At the PBE level, GeN₈Si₂SnZn₄ (P1, triclinic) (-1% biaxial strain in the (001) plane) shows a lattice constant a of 5.179 Å, a lattice parameter b of 5.443 Å, a c of 6.523 Å, a D_calc of 5.609 g/cc, a nearest-neighbor distance averaged over all atoms of 1.850 Å and a shortest center-to-vertex distance in the N coordination polyhedron of 1.738 Å. At the PBE level, CoNi3B2 (C2) (-3.6% biaxial strain in the (100) plane) shows a lattice constant a of 6.802 Å, a lattice parameter b of 4.793 Å, a c of 6.297 Å, a D_calc of 8.404 g/cc, a nearest-neighbor distance averaged over all atoms of 2.049 Å and a shortest center-to-vertex distance in the B coordination polyhedron of 2.038 Å. At the PBE+D3(BJ) level, LiYZn6P5 (I4mm) (at 1.5 GPa) shows a lattice constant a of 3.780 Å, a c of 30.53 Å, a D_calc of 4.894 g/cc, a nearest-neighbor distance averaged over all atoms of 2.511 Å, a shortest center-to-vertex distance in the P coordination polyhedron of 2.360 Å and a longest P–neighbour distance in the first coordination sphere of 2.553 Å. In experiments on unstrained CePd2Ga2 (P4/nmm), a = 4.425, c = 9.845 Å (polycrystal, 295 K, powder XRD). According to PBEsol, CePd2Ga2 (P4/nmm) (-1.5% biaxial strain in the (110) plane) has a lattice constant a of 4.224 Å, a c of 10.30 Å, a D_calc of 8.909 g/cc, a nearest-neighbor distance averaged over all atoms of 2.609 Å, a shortest center-to-vertex distance in the Pd coordination polyhedron of 2.444 Å and a longest Pd–neighbour distance in the first coordination sphere of 2.517 Å.